When HfTiAg [P4/nmm] is calculated with PBEsol, the mean atomic volume is 18.1 Å³/atom.
We ran SCAN+rVV10 on LaBiO2Te [I4mm] and found that its mean atomic volume is 21.0 Å³/atom.
We ran r²SCAN on La2PtPb3 [Imm2] and found that its mean atomic volume is 30.3 Å³/atom.
We ran r²SCAN on sodium lutetium sulfide (NaLuS2) [R-3m] ((0001) biaxial strain, ε = -1.5%) and found that its mean atomic volume is 21.2 Å³/atom. As measured, unstrained NaLuS2 (R-3m) has a volume of 21.49 Å³/atom (293 K, diffraction).